Compound	Symmetry	System	Method	Remark	Result	experimental value
Hf2ZrS4Se2	-	nanosheet	DFT (r2SCAN)	-	calculated width of the largest electronic gap close to EF 1.249 eV; calculated energy gap between occupied and unoccupied states 1.249 eV	-
YSeO3F	P2_1/c, no. 14	sulfur incorporated on the selenium sublattice, substitution level 1/4	HSE12	-	calculated width of the largest electronic gap close to EF 6.011 eV; calculated energy gap between occupied and unoccupied states 6.011 eV	-
LiH2N	-	nickel incorporated on the lithium sublattice in a sheet, 8.33% Ni substitution	HSE12s	-	calculated width of the largest electronic gap close to EF 3.456 eV; calculated energy gap between occupied and unoccupied states 3.456 eV; total magnetization of the cell 1 Bohr magnetons; maximum spin magnetic moment on a single atom 1.011 Bohr magnetons	-
GaAlBN3	Cc	neutral Al-on-B antisite, 36-atom cell	DFT (r2SCAN)	-	calculated width of the largest electronic gap close to EF 4.475 eV; calculated energy gap between occupied and unoccupied states 4.475 eV	-
CsCdN3O6	R3	neutral H interstitial, 33-atom cell	DD-r2SCANH	-	calculated width of the largest electronic gap close to EF 5.043 eV; calculated energy gap between occupied and unoccupied states 5.043 eV; total magnetization of the cell 1 Bohr magnetons; maximum spin magnetic moment on a single atom 0.528 Bohr magnetons	-
InAl4P2As3	I-4m2	neutral Al-on-As antisite (next to 4 Al), 30-atom cell	hybrid DFT (HSE06)	doubtful: a hybrid seldom loses a moment, so this one has probably kept a false state from its start	calculated width of the largest electronic gap close to EF 1.013 eV; calculated energy gap between occupied and unoccupied states 0.000 eV; total magnetization of the cell 0.000 Bohr magnetons; maximum spin magnetic moment on a single atom 0.000 Bohr magnetons	-
YSc2InN4	Imma, no. 74	mercury incorporated on the indium sublattice, substitution level 1/4	hybrid DFT (HSE06)	doubtful: the moment doesn't fit the electron count, so bands are partly filled on this k-mesh	calculated width of the largest electronic gap close to EF 1.188 eV; calculated energy gap between occupied and unoccupied states 0.000 eV; total magnetization of the cell 0.750 Bohr magnetons; maximum spin magnetic moment on a single atom 0.115 Bohr magnetons	-
MgHgI2	P6_3/mmc, no. 194	chlorine incorporated on the iodine sublattice, 25% Cl substitution	DD-r2SCANH	-	calculated width of the largest electronic gap close to EF 4.536 eV; calculated energy gap between occupied and unoccupied states 4.536 eV	-
Ga4P3Sb	I-42m	Si substituting for P (site 2 of 2), 1 in 12	hybrid DFT (HSE06)	-	calculated width of the largest electronic gap close to EF 0.843 eV; calculated energy gap between occupied and unoccupied states 0.000 eV; maximum spin magnetic moment on a single atom 0.147 Bohr magnetons	-
cubic potassium tantalate	-	-	PBE0	-	calculated width of the largest electronic gap close to EF 4.232 eV; calculated energy gap between occupied and unoccupied states 4.232 eV	band gap 3.5 eV (perovskite, approximate)
YCuO3	Pbcm, no. 57	nitrogen incorporated on the oxygen sublattice (next to 2 Cu), substitution level 1/24	DD-PBE0	-	calculated width of the largest electronic gap close to EF 2.063 eV; calculated energy gap between occupied and unoccupied states 2.063 eV; total magnetization of the cell 1 Bohr magnetons; maximum spin magnetic moment on a single atom 0.714 Bohr magnetons	-
RbEuAsS3	P2_1/c, no. 14	neutral europium vacancy, supercell of 24 atoms	DFT (r2SCAN)	-	calculated width of the largest electronic gap close to EF 2.057 eV; calculated energy gap between occupied and unoccupied states 0.000 eV	undoped RbEuAsS3 (P21/c): band gap 2.0 eV
PtSi4P4	P1, no. 1	-	CAM-B3LYP	doubtful	calculated width of the largest electronic gap close to EF 2.915 eV; calculated energy gap between occupied and unoccupied states 2.915 eV	-
Hg3ZnSeTe3	Pmm2, no. 25	antimony incorporated on the mercury sublattice (next to 2 Se and 2 Te), substitution level 1/12	hybrid DFT (HSE06)	-	calculated width of the largest electronic gap close to EF 0.842 eV; calculated energy gap between occupied and unoccupied states 0.000 eV	-
Fr3IrF6	Fm-3m	neutral Fr vacancy (12-fold site), 40-atom cell	DFT (r2SCAN)	-	calculated width of the largest electronic gap close to EF 3.037 eV; calculated energy gap between occupied and unoccupied states 0.000 eV	-
CsLiSeO4	F-43m, no. 216	neutral lithium vacancy, supercell of 56 atoms	r2SCAN+rVV10	-	calculated width of the largest electronic gap close to EF 4.803 eV; calculated energy gap between occupied and unoccupied states 0.000 eV	-
MgV2O6	C2/m	-	hybrid DFT (HSE06)	-	calculated width of the largest electronic gap close to EF 4.104 eV; calculated energy gap between occupied and unoccupied states 4.104 eV	-
MgZn3O4	Cc, no. 9	-	GW (G₀W₀@r2SCAN)	-	calculated width of the largest electronic gap close to EF 3.233 eV; calculated energy gap between occupied and unoccupied states 3.233 eV	Mg0.25Zn0.75O (alloy, wurtzite, P63mc): band gap 3.8 eV (film, 300 K, optical absorption)
gallium(III) telluride	I4_1md, no. 109	phosphorus incorporated on the tellurium sublattice (2-fold site), substitution level 1/18	PBE0	-	calculated width of the largest electronic gap close to EF 1.397 eV; calculated energy gap between occupied and unoccupied states 1.397 eV; total magnetization of the cell 1 Bohr magnetons; maximum spin magnetic moment on a single atom 0.483 Bohr magnetons	undoped Ga2Te3 (sphalerite, F-43m): band gap 1.35 eV (298 K)
CdHgSSe	P3m1	Al substituting for Hg (next to 1 S and 3 Se), 12.5% Al	hybrid DFT (HSE06)	-	calculated width of the largest electronic gap close to EF 0.879 eV; calculated energy gap between occupied and unoccupied states 0.000 eV	-
geikielite (magnesium titanate)	R-3, no. 148	-	hybrid DFT (HSE06)	-	calculated width of the largest electronic gap close to EF 5.298 eV; calculated energy gap between occupied and unoccupied states 5.298 eV	band gap 3.7 eV (298 K)
AgCu2PS4	Pmn2_1, no. 31	titanium incorporated on the phosphorus sublattice, substitution level 1/4	DFT (r2SCAN)	-	calculated width of the largest electronic gap close to EF 1.486 eV; calculated energy gap between occupied and unoccupied states 0.000 eV	-
FrYPo2	P6_3/mmc, no. 194	-	hybrid DFT (HSE06)	-	calculated width of the largest electronic gap close to EF 1.805 eV; calculated energy gap between occupied and unoccupied states 1.805 eV	-
lithium oxide	Pnma, no. 62	rhenium incorporated on the lithium sublattice (3-fold site), 3.12% Re substitution	hybrid DFT (HSE06)	-	calculated width of the largest electronic gap close to EF 3.438 eV; calculated energy gap between occupied and unoccupied states 2.810 eV	undoped Li2O (Fm-3m): band gap 8.0 eV (single crystal)
Ag2CdGeS4	Pmn2_1, no. 31	gallium incorporated on the silver sublattice, substitution level 1/8	HISS	-	calculated width of the largest electronic gap close to EF 1.854 eV; calculated energy gap between occupied and unoccupied states 1.854 eV	undoped Ag2CdGeS4 (orthorhombic, Pna2_1, Pna21): band gap 2.32 eV
InAl3B2P6	P3m1, no. 156	neutral phosphorus vacancy (site 6 of 6), supercell of 36 atoms	mBEEF	-	calculated width of the largest electronic gap close to EF 0.451 eV; calculated energy gap between occupied and unoccupied states 0.333 eV	-
Mg2InVO6	R3, no. 146	-	rMS-RPBEl	-	calculated width of the largest electronic gap close to EF 2.056 eV; calculated energy gap between occupied and unoccupied states 2.056 eV	-
BeCdZnTe3	P3m1, no. 156	neutral tellurium antisite on the cadmium site, supercell of 24 atoms	DD-PBE0	-	calculated width of the largest electronic gap close to EF 1.121 eV; calculated energy gap between occupied and unoccupied states 1.121 eV	-
La2NiPtO6	C2/m, no. 12	-	hybrid DFT (HSE06)	not the ground state	calculated width of the largest electronic gap close to EF 3.417 eV; calculated energy gap between occupied and unoccupied states 3.417 eV; maximum spin magnetic moment on a single atom 1.725 Bohr magnetons	-
BeTe	F-43m	-	DFT-PBEsol	-	calculated width of the largest electronic gap close to EF 1.828 eV; calculated energy gap between occupied and unoccupied states 1.828 eV	band gap 2.8 eV (zinc blende, 300 K, indirect, optical reflection)
BeHg3S4	I-42m, no. 121	bismuth incorporated on the mercury sublattice (site 1 of 2), substitution level 1/24	hybrid DFT (HSE06)	doubtful: the k-mesh, or the interpolation on it, may be too coarse	calculated width of the largest electronic gap close to EF 1.470 eV	-
ferroelectric LiNbO3	R3c	Cr substituting for Nb, 1 in 8	vdW-DF-C09	-	calculated width of the largest electronic gap close to EF 1.798 eV; calculated energy gap between occupied and unoccupied states 0.000 eV	undoped LiNbO3 (R3c): optical gap 3.8 eV (optical absorption)